Simulation summary

| Crystal | Symmetry | Case | observed | Theory | Remark | Result |
|---|---|---|---|---|---|---|
| CuPdP | F-43m | - | - | PBEsol | - | lowest optical phonon at the zone centre (negative if imaginary) 155.2 cm⁻¹; electron-phonon coupling constant λ 0.670; electrons' mean free path at 300 K 4.403 nm |
| AgGa3As2Se2 | #115 | - | - | PET-OMAD-S (machine-learned potential) | - | volume 24 Å³ per atom |
| Sn3C2Si3 | P3m1 | - | - | WC | - | formation energy 0.2 eV per atom |
| ScInZnSe3 | #63 | - | - | HSE06 | - | theoretical smallest direct gap 2.065 eV; hole mass (harmonic mean over directions) 0.702 m_e |
| HP3-silicon(IV) sulfide | - | ε_biax = -1.6% in the (100) plane | unstrained SiS2 (I-42d): volume 21.34 Å³/atom (diffraction) | PBEsol | - | volume 21 Å³ per atom |
| BaMg4Ga2Al | #123 | - | - | PBEsol | - | lowest optical phonon at the zone centre (negative if imaginary) 79.46 cm⁻¹ |
| TiAuAl | #216 | - | - | PBEsol | doubtful | static dielectric constant 29 |
| YGaAlN3 | #186 | at the lattice parameters of ScGaAlN3 | - | HSE06 | - | theoretical smallest direct gap 3.829 eV |
| Rb2InLuS4 | #10 | - | - | optPBE-vdW | doubtful | electron effective mass 0.24 electron masses |
| YTiBr6 | #146 | - | - | r2SCAN | - | largest spin moment on one atom 0.924 μB |
| MgGa2As2O7 | #155 | - | - | HSE06 | - | formation energy -1.7 eV per atom |
| InAlN2 | #156 | +0.8% uniaxial deformation along [1-100] | Al0.5In0.5N (alloy, wurtzite, P63mc): optical gap 2.56 eV (film, sputtered on sapphire, degenerate n-type 10^20-10^21 cm-3, Burstein-Moss shifted) | HSE06 | - | theoretical smallest direct gap 2.070 eV |
| CsCl-type rhodium aluminide | - | - | - | PBEsol | - | phonon-limited resistivity at 300 K 4 μΩ cm |
| Sc3Ga | #221 | - | - | r2SCAN | - | volume 21 Å³ per atom |
| BaVF6 | #166 | - | - | HSE06 | without LO-TO splitting | highest zone-center phonon 632 cm⁻¹ |
| CoCu8 | #139 | - | - | EAM (force field) | - | lowest optical phonon at the zone centre (negative if imaginary) 138.1 cm⁻¹ |